DFT results

HSE06@PBE run on Sn₂GeSiN₄ [P2₁, #4], lattice parameters set to Zn₂GeSiN₄ values finished: calculated electronic band gap = 0.50 eV
GFN1-xTB (tight binding) run on GaAl₄As₅ [R3m, #160], (0001) in-plane biaxial strain of +2.4% finished: strain-induced change in total energy = 9.513 meV/atom, mean in-plane stress σ∥ (positive = tensile) = 2.754 GPa
GGA-PBE run on antifluorite magnesium stannide, at p = 3 GPa finished: volume per atom = 24.7 Å3/atom; vs experimental value: Mg2Sn (Fm-3m) at ambient pressure: volume = 25.80 Å³/atom (diffraction)
GGA-PBE run on Nb₃CN₂ [P6̄m2, #187], (0001) biaxial strain, ε∥ = -4.5%, ε⊥ = 0 finished: mean density of states in a window of roughly ±0.2 eV centred on EF = 0.359 states/eV per atom, strain-induced change in total energy = 114.8 meV/atom, mean in-plane stress σ∥ (positive = tensile) = -40.36 GPa